Simulation summary

| crystal | symmetry | system | measured | functional | remark | result |
|---|---|---|---|---|---|---|
| Sn₂HfGeO₈ | P2/m | - | - | LDA+U | - | hole effective mass (harmonic mean over directions) 1.703 mₑ |
| Co₆NbTa | Fm3̄m | - | - | MACE-MPA-0 (machine-learned potential) | - | bulk modulus B 238 GPa |
| α-lead monoxide | - | - | - | LDA | - | electron effective mass 0.31 mₑ |
| cubic hafnium dioxide | Fm3̄m | - | volume = 11.15 Å³/atom (diffraction) | r2SCAN | - | mean atomic volume 10.6 A^3/atom |
| La₃Cs₃Si₂I₄ | Cc | - | - | r2SCAN | - | mean atomic volume 45.5 A^3/atom |
| Ni₉Mo₂Ti | R3m | - | - | PET-OMat-S (machine-learned potential) | - | bulk modulus B 209 GPa |
| Sn₂SbPCl₂ | - | ultrathin sheet | - | r2SCAN | - | calculated min. direct gap 1.105 eV |
| barium tin oxide | P6₃/mmc | on the lattice of BaTiO3 | - | PBEsol | - | mean distance to the closest neighbouring atom 2.225 Å; mean Sn-site bond distance (CN = 6) 2.062 Å |
| ScBi2TiO6 | R3 | - | - | r2SCAN+rVV10 | - | density of states within about 0.2 eV of the Fermi energy 0.212 states/eV per atom |
| Ga2PSb | P-4m2 | +2% biaxial strain in the (001) plane | - | PBE+D3(BJ) | doubtful: the gap is so narrow that the bands may be crossed or inverted | calculated band gap 0.13 eV |
| Ga₅Li₂ | P4/mbm | - | - | r2SCAN | - | mass density 5.263 g/cm^3; mean distance to the closest neighbouring atom 2.694 Å; unit cell dimension a 9.017 Å; unit cell dimension c 2.813 Å; mean Ga-site bond distance (CN = 10) 2.777 Å |
| Ca2AuAg | Fm-3m | - | - | LDA | - | lowest q = 0 optical phonon frequency ν_opt (minus sign if imaginary) 57.82 1/cm |
| SnPb₆Se₇ | R3̄ | - | - | PBE | doubtful: the gap is so narrow that the bands may be inverted | electron effective mass 0.12 mₑ |
| MoZrNa₂O₆ | R3 | - | - | HSE06 | - | calculated band gap 3.31 eV |
| ThSbTe | P4/nmm | - | - | r2SCAN+SOC | - | mean atomic volume 30.3 A^3/atom |
| SnAl₂SrO₆ | P4/mmm | - | - | PBE | - | density of states within about 0.2 eV of the Fermi energy 0.278 states/eV per atom |